{"compound": "AlB2-type TaB2", "space_group": "P6/mmm", "method": "PBE0", "bulk modulus B [GPa]": 328, "experimental value": "bulk modulus = 336.3 GPa (AlB2-type hexagonal, powder, equation of state from high-pressure X-ray diffraction)"}
{"compound": "crednerite (CuMnO₂)", "method": "revPBE, Reuss's bound, as under hydrostatic pressure", "bulk modulus B [GPa]": 68, "experimental value": "bulk modulus = 116 GPa (monoclinic distorted delafossite, powder, synchrotron XRD in diamond anvil cell)"}
{"compound": "KI", "space_group": "Fm-3m", "method": "BEEF-vdW", "bulk modulus B [GPa]": 11, "experimental value": "bulk modulus = 12.15 GPa (rock salt, single crystal, 298 K, adiabatic, ultrasonic pulse)"}
{"compound": "aluminum nitride (AlN)", "method": "PET-MAD, Reuss's bound at 300 K, on a structure that the potential relaxed and DFT didn't", "bulk modulus B [GPa]": 185, "experimental value": "bulk modulus = 208 GPa (wurtzite)"}
{"compound": "AlB2-type ScB2", "space_group": "P6/mmm", "method": "rev-vdW-DF2", "bulk modulus B [GPa]": 195, "experimental value": "bulk modulus = 196 GPa (powder, high-pressure X-ray diffraction)"}
{"compound": "tetragonal barium tungstate", "method": "BEEF-vdW", "bulk modulus B [GPa]": 51, "experimental value": "bulk modulus = 52 GPa (scheelite, 300 K, powder x-ray diffraction under pressure)"}
{"compound": "body-centered orthorhombic beryllium hydride", "method": "AM05, Reuss's bound, as under hydrostatic pressure", "bulk modulus B [GPa]": 22}
{"compound": "B2 MgAg", "space_group": "Pm-3m", "method": "optB86b-vdW", "bulk modulus B [GPa]": 70, "experimental value": "bulk modulus = 66.2 GPa (beta', single crystal, 250 K, from single-crystal elastic constants)"}
{"compound": "xenotime holmium phosphate", "method": "PBE", "bulk modulus B [GPa]": 138, "experimental value": "bulk modulus = 152 GPa (zircon, single crystal, 300 K, high-pressure single-crystal XRD)"}
{"compound": "rocksalt lithium hydride", "method": "BLYP", "bulk modulus B [GPa]": 35, "experimental value": "bulk modulus = 32.35 GPa (298 K, adiabatic)"}
{"compound": "beta-brass (CuZn)", "method": "PBEsol", "bulk modulus B [GPa]": 138, "experimental value": "bulk modulus = 116.2 GPa (298 K, adiabatic)"}
{"compound": "cubic platinum diarsenide (PtAs₂)", "space_group": "Pa3̄", "method": "revTPSS", "bulk modulus B [GPa]": 149, "experimental value": "bulk modulus = 224 GPa (cubic pyrite, powder, synchrotron X-ray diffraction in diamond anvil cell)"}
{"compound": "cubic barium stannate", "space_group": "Pm3̄m", "method": "PBEsol", "bulk modulus B [GPa]": 151, "experimental value": "bulk modulus = 145.87 GPa (cubic, ceramic, 298 K, about 95% dense, derived from measured E and G)"}
{"compound": "Be2C", "space_group": "Fm-3m", "method": "vdW-DF3-opt2", "bulk modulus B [GPa]": 205}
{"compound": "monoclinic calcium titanium silicate (CaTiSiO₅)", "space_group": "C2/c", "method": "rVV10, Reuss's bound, as under hydrostatic pressure", "bulk modulus B [GPa]": 123, "experimental value": "bulk modulus = 131.4 GPa (titanite A2/a, isothermal, high-pressure A2/a phase, fit to data above 3.6 GPa, K' fixed at 4, high-pressure X-ray diffraction)"}
{"compound": "sillenite Bi₁₂TiO₂₀", "method": "HSE06", "bulk modulus B [GPa]": 56}